Calculations on KNa3O2 [Imma] with DFT-HSE06 yield a computed band gap of 2.2 eV. Calculations on the (110) surface plane of Ti3InAl2 [P4/mmm] (4.0 Å film) with r²SCAN+SOC yield a computed band gap of 0.0 eV. Calculations on KCaClBr2 [Cmcm] with DFT-r2SCAN yield a computed band gap of 5.2 eV. Calculations on TiV6Mo5 [Cmmm] with DFT-HSE06 yield a computed band gap of 0.0 eV. With MGGAC, we obtain for a freestanding sheet of ZrS2Br2 [P-1] (4 layers) (remark: doubtful: the cell may not be fully relaxed) a computed band gap of 1.9 eV. Calculations on CuAs2Se [P3m1] with HSE06+D3(BJ) yield a computed band gap of 0.0 eV. Calculations on NiPd2Cd4 [I4/mmm] with DFT-PBEsol yield a computed band gap of 0.0 eV. Calculations on a sheet of As2SSe2 [R-3m] (2 layers) with rev-vdW-DF2 yield a computed band gap of 0.6 eV. When bulk As2SSe2 (amorphous) is measured, the optical gap is 1.94 eV. With DFT (LDA), we obtain for L12 TiRh3 a computed band gap of 0.0 eV. Experiment gives TiRh3 (Pm-3m) a band gap of 0 eV (a metal, no gap). With HSE06+D3, we obtain for a freestanding sheet of Zr2SSe3 [Pmn2_1] (4 layers) a computed band gap of 1.0 eV. Calculations on the (11-20) surface plane of Fe5Si [P-3m1] (7.9 Å film) with DFT-HSE06 yield a computed band gap of 0.0 eV. Calculations on Ta2WMoO11 [R3m] with TPSS yield a computed band gap of 2.9 eV. Calculations on Ba2IrCu [R3m] with DFT-PBEsol yield a computed band gap of 0.0 eV. Calculations on the (100) surface plane of GeSi3 [Pmmn] (11.7 Å film, hydrogen-capped) with vdW-DF-C09 yield a computed band gap of 1.0 eV. Calculations on the (110) surface of zinc-blende InP [F-43m] (6.2 Å film) with DFT-HSE06 yield a computed band gap of 1.3 eV. Measurements on bulk InP (sphalerite, F-43m) find a band gap of 1.35 eV (at Γ). With rMS-RPBEl, we obtain for the (110) surface plane of TaPd2Cu [P4/mmm] (8.0 Å film) a computed band gap of 0.0 eV. Calculations on V6CoRh [Pm-3] with PBEsol+DMFT yield a computed band gap of 0.0 eV. Calculations on the (101) surface plane of Hf5NbFe4 [P4/mmm] (9.2 Å film) with DFT-HSE06 yield a computed band gap of 0.0 eV. With DFT-HSE06, we obtain for the (110) surface plane of SnPtGe [F-43m] (11.0 Å film) a computed band gap of 0.0 eV. With rev-vdW-DF2, we obtain for the (100) surface plane of Al5P4Sb [I-4] (8.8 Å film) a computed band gap of 0.3 eV. With HISS, we obtain for InGaNAs [R3m] a computed band gap of 0.0 eV. Calculations on Zr5Se4 [I4/m] with DFT-PBEsol yield a computed band gap of 0.0 eV. With HISS, we obtain for the (110) surface of KVCl6 [F-43m] (17.0 Å film) a computed band gap of 2.4 eV. Calculations on the (101) surface plane of anatase titania (14.0 Å film) with DFT-HSE06 yield a computed band gap of 4.0 eV. When bulk TiO2 (anatase, I41/amd) is measured, the band gap is 3.2 eV. With DFT-PBEsol, we obtain for Cs2CaZn2S4 [C2/m] a computed band gap of 2.5 eV. With SCAN+rVV10, we obtain for the (010) surface plane of Hg3ZnS4 [Cm] (10.1 Å film) a computed band gap of 1.0 eV. Calculations on the (100) surface of Ta3WMo2 [Cmmm] (9.2 Å film) with HSEsol+SOC yield a computed band gap of 0.0 eV. Calculations on a thin (10-10)-oriented layer of Ba2LaAg6 (about 7 Å thick ({11-20} on the underlying hexagonal axes)) with WC yield a computed band gap of 0.0 eV. Calculations on Sc2GaAlO6 [R-3] with GW (G0W0 from r²SCAN) yield a computed band gap of 7.2 eV. Calculations on the (101) surface plane of Ta5Nb4Pd [P4/mmm] (12.8 Å film) with DFT-HSE06 yield a computed band gap of 0.0 eV. With DFT-PBEsol, we obtain for the (100) surface plane of marcasite-type osmium ditelluride (5.3 Å film) a computed band gap of 0.0 eV. Calculations on BaCo2Si2 [I4/mmm] with DFT-HSE06 yield a computed band gap of 0.0 eV.